Simulation summary

MACE-MPA-0 (machine-learned potential) predicts that Co3Ni2Cu3Al8 in Pmm2 has a formation enthalpy of -0.5 eV/atom.
LAK gives H incorporated on the O sublattice (site 3 of 6) in monoclinic ordered Al₁.₅Ga₀.₅O₃ in Cm (1/24 substitution) a computed max. energy gap near EF of 4.856 eV and a computed energy gap between occupied and unoccupied states of 0.000 eV. As measured, Al1.5Ga0.5O3 (alloy, R-3c) has a band gap of 7.88 eV (film, XPS energy-loss onset).
DFT (PBE) gives a neutral vacant Li site (site 3 of 5) in monoclinic Li₅PCl₂ in P2/m (32-atom supercell) an average nearest-neighbor outward relaxation at the defect site of -0.149 Å and a maximum host-atom displacement of 1.232 Å.
DFT (PBE) gives tetragonal ordered CdTe₀.₅S₀.₅ in P4̄m2 an average volume per atom of 31 Å3/atom.
DFT-LDA gives a free-standing 2D crystal of trigonal ReSSe in P3̄m1 (thickness of 3 layers) a computed E_gap of 0.0 eV. In experiments on bulk ReSSe (alloy, P-1), the optical gap is 1.39 eV (exciton peak in optical absorption).
DFT (PBEsol) predicts that the (11-20) surface of YAlN2 in P3m1 (3.4 Å film) has an electron affinity χ of 2.1 eV.
DFT (PBE) predicts that a (112̄0)-oriented rhombohedral LiNiOS surface in R3m (slab thickness = 4.6 Å) has a work function φ of 4.7 eV.
DFT (PBE) gives a (010)-oriented orthorhombic Pd₃P surface in Pnma (slab thickness = 11.1 Å) (remark: doubtful: it includes the strain energy of another functional's geometry) a specific surface energy of 1.1 J/m².
HSE06 hybrid DFT predicts that a free-standing 2D crystal of Zr₃S₄Se₂ has a computed max. energy gap near EF of 1.515 eV and a computed energy gap between occupied and unoccupied states of 1.515 eV.
DFT (PBE) predicts that a (101̄0)-oriented WZ indium phosphide surface (slab thickness = 10.8 Å) has a specific surface energy of 0.5 J/m². When InP (F-43m) is measured, the surface energy is 0.86 J/m² ((110) face, fracture surface energy).
HSE06 hybrid DFT gives zircon-type yttrium orthovanadate a computed E_gap of 4.5 eV. Measurements on it find a band gap of 3.5 eV (host of activated phosphor).
DFT (PBEsol) predicts that a (101̄0)-oriented surface of hexagonal indium bismuthide (InBi) in P6₃/mmc (slab thickness = 10.8 Å) has a work function φ of 4.5 eV.
DFT (PBE) predicts that a (001)-oriented orthorhombic CoNiAl₂ surface in Cmcm (slab thickness = 8.2 Å) has a work function φ of 4.8 eV.
DFT (PBE) gives a free-standing 2D crystal of BeZnSi₂C₂S₂ (remark: doubtful: the result may have an error that comes from the set-up or the analysis) a cell length a of 3.347 Å.
MACE-MPA-0 (machine-learned potential) predicts that low quartz (silica) has an average volume per atom of 13 Å3/atom. In experiments on SiO2 (P3221), the volume is 12.56 Å³/atom (diffraction).
DFT (PBEsol) gives a neutral Cl interstitial in Cs2ClI in R-3m (28-atom cell) a total magnetic moment per cell of 1 μB and a highest spin moment of any atom of 0.135 μB.
DFT-LDA gives a free-standing 2D crystal of hexagonal MoPI in P6₃mc (thickness 1 layer) (remark: doubtful) a work function φ of 5.0 eV.
r2SCAN meta-GGA gives Sc incorporated on the Y sublattice in AlB2-type yttrium diboride in P6/mmm (1/8 substitution) a cell length a of 3.281 Å, a c lattice constant of 3.830 Å, an average distance from the impurity site to the 12 nearest atoms of 2.656 Å and a ΔV_atom/V_atom of -2.007 %.
DFT (PBE) predicts that rhombohedral ordered Ga₀.₅Al₀.₅P in R3m has a cell length a of 3.897 Å, a c lattice constant of 19.04 Å, a calculated density of 3.156 g/cm^3, a mean nearest-neighbour (NN) spacing of 2.382 Å and an average distance from Ga to its 4 nearest neighbors of 2.388 Å.
LAK predicts that trigonal Al₆SbP₂As₃ in P31m (remark: doubtful: it includes the strain energy of another functional's geometry) has a formation enthalpy of -0.6 eV/atom.
DFT (PBEsol) gives a neutral Mn-on-Co antisite in tetragonal MnCoGa₂ in I4/mmm (32-atom supercell) an average nearest-neighbor outward relaxation at the defect site of 0.004 Å and a maximum host-atom displacement of 0.031 Å.
DFT (PBE) gives tetragonal ordered W₀.₇₅Mo₀.₂₅Ge₀.₂₅Si₁.₇₅ in I4mm an average DOS within approximately ±0.4 eV of the Fermi level of 0.157 states/eV per atom.
r2SCAN meta-GGA gives Ga substituting for Si (site 2 of 2) in VSiC2 in P3m1 (1 in 8) a cell length a of 3.138 Å, a c lattice constant of 10.32 Å, an average distance from the impurity site to the 4 nearest atoms of 2.013 Å and a ΔV_atom/V_atom of 1.036 %.
DFT (PBE) gives the (110) surface of TiNbGe4 in F222 (6.6 Å film) a specific surface energy of 1.3 J/m².